Simulation summary

formula; symmetry; system; theory; remark; result; expt.
trigonal Te; P3221; -; r2SCAN; -; volume per atom 36 Å3/atom; volume = 33.77 Å³/atom (diffraction)
WMo3Ru12; Pmm2; -3% uniaxial strain along [001]; PBEsol; -; "maximum first-shell W–neighbour separation r_max 2.752 Å; mean transverse strain ε_trans 0.866 %"; -
GdCoGa₄; No. 63; -; PBE+U; -; volume per atom 17 Å3/atom; -
B₃AlP₃As; No. 156; -; PBEsol; -; formation energy -0.2 eV atom⁻¹; -
c-ZrO₂; -; -; HSE06@PBE; -; theoretical band gap Eg 5.4 eV; band gap = 5.8 eV (cubic fluorite, indirect)
Al₃PAsSb; No. 8; (001) plane strained biaxially by +4.5%; PBE0; -; theoretical band gap Eg 2.1 eV; -
PbCdSSe; No. 25; -; PET-OMAD-S (machine-learned potential); -; B0 34 GPa; -
cubic TiS₂; No. 227; at 6 gigapascals; PET-OMAD-S (machine-learned potential); -; lowest optical-branch frequency at the BZ center (negative for an imaginary mode) 110.0 cm^-1; -
LuTeF; No. 166; -; PBEsol; -; lowest optical-branch frequency at the BZ center (negative for an imaginary mode) 26.25 cm^-1; -
AsS; P63mc; -; r2SCAN+D3(BJ); -; "mass density 3.650 g cm⁻³; average nearest-neighbour interatomic distance 2.220 Å; cell parameter a 4.684 Å; unit-cell parameter c 5.123 Å; smallest separation between any arsenic atom and another atom 2.220 Å"; AsS (realgar, P21/c): density = 3.477 g/cm³
SrFeNbO₅; No. 15; -; PBE+U; -; magnetic moment per atom 0.0 Bohr magnetons per atom; -
AgLuS2; R-3m; on the lattice of KLuS2; PBE0@PBE; -; theoretical band gap Eg 3.0 eV; -
CrFeNiZn; No. 99; -; r2SCAN; doubtful: it includes the strain energy of another functional's geometry; formation energy 0.1 eV atom⁻¹; -
trigonal SrGe₂; -; -; PBEsol; -; formation energy -0.6 eV atom⁻¹; -
Ti₂NbVN₄; No. 47; (001) plane strained biaxially by -1%; r2SCAN; -; "maximum first-shell N–neighbour separation r_max 2.178 Å; out-of-plane strain ε⊥ for the (001) orientation 0.748 %"; -
D022 NbAl₃; No. 139; applied [110]–[001] shear of +2.25%; PBEsol; -; lowest optical-branch frequency at the BZ center (negative for an imaginary mode) 174.0 cm^-1; -
NiSnAs₂; No. 160; +1% uniaxial deformation along [112̄0]; PBE; -; volume per atom 24 Å3/atom; -
RhAl₃; No. 166; -; PET-OMat-S (machine-learned potential); -; volume per atom 15 Å3/atom; -
ScInAlN₃; No. 156; -; PET-MAD-S 1.6 (machine-learned potential); -; "G_Hill 134.1 GPa; E_VRH 333.6 GPa; stiffness matrix element C11 418.1 GPa; stiffness matrix element C12 138.9 GPa; stiffness matrix element C13 94.93 GPa; stiffness matrix element C33 461.4 GPa"; -
ZrSiC₂; No. 6; -; PET-OMAD-S (machine-learned potential); -; formation energy -0.1 eV atom⁻¹; -
Pt₃CoGe₂Si₂; No. 6; -; PBEsol; -; formation energy -0.6 eV atom⁻¹; -
moschelite (HgI); -; +1.5% uniaxial deformation along [100]; r2SCAN+D3(BJ); -; "unit-cell parameter c 11.77 Å; mass density 7.570 g cm⁻³; average nearest-neighbour interatomic distance 2.696 Å; minimum first-shell coordination distance d_min of Hg 2.626 Å; maximum first-shell Hg–neighbour separation r_max 2.766 Å; mean transverse strain ε_trans -0.700 %"; "unstrained HgI (tetragonal, I4/mmm): density = 7.7 g/cm³ (X-ray density); unstrained HgI (HgCl type, I4/mmm): a = 4.93, c = 11.63 Å"
NaYO₂; No. 141; -; HSE06@PBE; -; theoretical band gap Eg 5.8 eV; -
8H-SiC; No. 186; (0001) plane strained biaxially by +0.8%; PBE+D3; -; directionally averaged hole effective mass (harmonic mean) 0.637 m0; SiC (6H, P63mc): hole mass = 1 m_e (p-type, Hall measurements)